DFT results

Compound, Symmetry, System, Method, Remark, Result, experiment
MoCo2, Immm, "+3% biaxial strain in the (001) plane, other dimensions held", r2SCAN meta-GGA, -, net magnetic moment μ 0.87 Bohr magnetons per atom, -
AgPd2Zr, #139, -, DFT (PBEsol), -, ρ_0λ averaged over transport directions 14.66 10⁻¹⁶ Ω m²; ρλ perpendicular to the c-axis 14.39 10⁻¹⁶ Ω m²; ρ_0 × λ (∥ c) 15.24 10⁻¹⁶ Ω m²; Poisson's ratio (Hill) 0.322; polycrystalline longitudinal elastic wave velocity v_l 5.023 km/s; transverse elastic wave velocity in the polycrystal 2.571 km/s, -
Cu4InLa, #216, -, DFT (PBEsol), -, Hill shear modulus 39.91 GPa; modulus of elasticity (Hill average) 106.4 GPa; elastic stiffness coefficient c11 143.7 GPa; elastic stiffness coefficient c12 87.98 GPa; elastic stiffness coefficient c44 50.81 GPa; Poisson's ratio (Hill) 0.334, -
CdTe, #136, -, HSE06 hybrid DFT, -, average volume per atom 37.3 Å^3/atom, CdTe (F-43m): volume 34.01 Å³/atom (diffraction)
Ba2S4Si, #11, -, MS1, -, average volume per atom 28.1 Å^3/atom, -
zinc-blende CdSe, -, -, DFT (PBEsol), without LO-TO splitting, highest Γ-point phonon frequency 167 1/cm, "zone-centre TO phonon 169 cm⁻¹ (zincblende, 300 K)"
As2CsMg4P, #123, -, vdW-DF-cx, -, electron effective mass 0.34 m_0, -
AgTl4AlSe8, P-42m, -, optB88-vdW, without LO-TO splitting, highest Γ-point phonon frequency 340 1/cm, -
CdS6Se2Zn7, #156, -, DFT (PBEsol), -, formation energy per atom -0.75 eV/atom, -
Si2Ta, #63, -, HSE06 hybrid DFT, -, electronic density of states near the Fermi level (within about 0.2 eV) 0.319 states/eV per atom, -
BaSiSnZn2, #107, -, DFT-LDA, -, average volume per atom 21.5 Å^3/atom, -
1:2 ordered perovskite Ba3MgO9Ta2, -, -, DFT (PBEsol), -, average volume per atom 13.5 Å^3/atom, volume 13.65 Å³/atom (diffraction)